DFT-r2SCAN gives barium tantalum oxide (BaTa₄O₆) [P4/mmm, tetragonal] a shear modulus μ of 135 GPa and a tensile modulus of 337 GPa.

r²SCAN+rVV10 gives Cu3SbTe4 [I-42m] a mass per unit volume of 6.23 g/cm3, an E_hull (compound itself excluded from the hull) of 28 meV/atom, an atomization energy per atom of 3.21 eV per atom and a total DOS at the Fermi energy of 0.25 per eV per atom.

r²SCAN+rVV10 gives ordered AuTe₀.₅S₀.₅ [Cm, monoclinic] a mass per unit volume of 9.49 g/cm3, an E_hull (compound itself excluded from the hull) of 24 meV/atom, an atomization energy per atom of 3.32 eV per atom and a total DOS at the Fermi energy of 0.08 per eV per atom.

r²SCAN+rVV10 predicts that Mg3Zn2Te5 [I-4m2] has a volume per atom of 31.2 Å³/atom.

G0W0@r²SCAN (with r²SCAN's spin-orbit coupling added) predicts that CdAlAsTe [R3m] has a calculated direct bandgap E_g,dir (G0W0 with SOC) of 1.20 eV and a calculated G₀W₀+SOC gap difference E_g(direct) − E_g(fundamental) of 0.00 eV.

DFT-r2SCAN gives a (001) slab of barium tin iridium oxide (Ba₄Sn₁₁IrO₁₆) [P1, triclinic] (remark: may be polar) a surface energy σ of 0.48 J m⁻².

In experiments on EuLu2O4 (Pnma), the saturation moment per atom is 1 μB (powder, in a saturating field, 1.8 K, SQUID magnetization to 5 T). DFT-r2SCAN predicts that europium lutetium oxide (EuLu₂O₄) [Pnma, orthorhombic] (remark: the magnetic order is undecided) has a magnetic moment of 0.00 Bohr magnetons per atom.

r²SCAN+U+rVV10 gives gallium chromium oxide (GaCrO₃) [P2₁/m, monoclinic] a bulk modulus K of 152 GPa.